Computed values

orthorhombic ZnPdRhAl [Imm2] was studied in optPBE-vdW, where its volume equals 14.1 Å³ per atom.
Within HSE12s, orthorhombic SnCdCu$_{2}$Se$_{2}$Te$_{2}$ [Fmm2] (remark: doubtful) is found to have a calculated band gap of 0.69 eV.
tetragonal AlCu$_{2}$BSe$_{4}$ [I-4] was studied in HSE06 hybrid DFT, where its calculated band gap equals 2.65 eV.
Within PET-OMat-S (machine-learned potential), monoclinic Nb$_{4}$Al [C2/m] is found to have a lowest optical phonon at the zone centre (negative if imaginary) of 96.50 cm⁻¹.
triclinic AuPbSnI$_{7}$ [P1] was studied in HSE06 hybrid DFT (remark: doubtful: it includes the strain energy of another functional's geometry), where its energy of mixing from Pb2AuI7 and Sn2AuI7 in the P-1 structure equals -1.490 meV/atom.
Within r2SCAN meta-GGA, chalcopyrite zinc silicon nitride (biaxially strained by +0.5% in the (001) plane) is found to have a calculated band gap of 3.75 eV.
cubic SnCoMn$_{2}$ [F-43m] was studied in TM, where its formation energy equals 0.00 eV per atom.
Within DFT (PBEsol), trigonal Mn$_{5}$Ge [P-3m1] is found to have an elastic constant C13 of 94.30 GPa, an elastic constant C33 of 370.8 GPa, an elastic constant C44 of 53.39 GPa, a largest spin moment on one atom of 2.143 μB, a Poisson's ratio (Hill average) of 0.369 and a longitudinal speed of sound in a polycrystal of 5.481 km/s.
tetragonal Al$_{2}$MgSe$_{4}$ [I-42m] was studied in r2SCAN meta-GGA, where its volume equals 25.2 Å³ per atom.
tetragonal TiS$_{2}$ (titanium disulphide) [P4$_{2}$/mnm] (under 4 GPa) was studied in DFT-LDA, where its volume equals 17.7 Å³ per atom. Experiment gives TiS2 (C2/m) at ambient pressure a volume of 39.12 Å³/atom (diffraction).
Within DFT (PBEsol), rhombohedral Tl$_{3}$SbSe$_{3}$ [R3m] (cell parameters taken from Tl$_{3}$AsSe$_{3}$) is found to have a calculated band gap of 0.54 eV.
CaLaZnIn [Imm2] was studied in HSE06 hybrid DFT, where its density of states within about 0.4 eV of the Fermi level equals 0.412 states/eV per atom.